Rh5AuC4 in P-1
functional: DFT (r2SCAN)
mean atomic volume: 12.7 Å^3/atom

GaGe2Bi in I-42d, No. 122
functional: r2SCAN+rVV10
mean atomic volume: 27.1 Å^3/atom

perovskite DyVO3
functional: r2SCAN+U
mean atomic volume: 11.2 Å^3/atom

Ti2TaVN6 in P2221, No. 17
functional: DFT (r2SCAN)
mean atomic volume: 12.3 Å^3/atom

IrMo3O12 in P1
functional: r2SCAN+U
mean atomic volume: 13.0 Å^3/atom

W2NiC2 in Pnma, No. 62
functional: DFT (r2SCAN)
mean atomic volume: 10.4 Å^3/atom

Be3Zn3P4 in Pm, No. 6
functional: DFT (r2SCAN)
mean atomic volume: 16.0 Å^3/atom

LaMoN3 in P4mm, No. 99
functional: DFT (r2SCAN)
mean atomic volume: 13.7 Å^3/atom

Pt4CuSb3 in Cmcm, No. 63
functional: r2SCAN+rVV10
mean atomic volume: 19.2 Å^3/atom

Mn4Ga5Al4Si2 in P-1, No. 2
functional: DFT (r2SCAN)
mean atomic volume: 14.1 Å^3/atom

HfMnCo2B2 in P6/mmm, No. 191
functional: DFT (r2SCAN)
mean atomic volume: 10.4 Å^3/atom

fluorite-type FeSi2
functional: DFT (r2SCAN)
mean atomic volume: 12.9 Å^3/atom
expt.: FeSi2 (P4/mmm): volume 12.47 Å³/atom (diffraction)

MgSc2ON2 in P21/m
functional: DFT (r2SCAN)
mean atomic volume: 10.9 Å^3/atom

VCr2CoAs3 in C2/m
functional: r2SCAN+rVV10
mean atomic volume: 15.2 Å^3/atom

Mo13Si2 in Pnnm, No. 58, non-spin-polarized
functional: DFT (r2SCAN)
mean atomic volume: 15.3 Å^3/atom

Cu2Al2O5 in P2/c, No. 13
functional: DFT (r2SCAN)
mean atomic volume: 9.9 Å^3/atom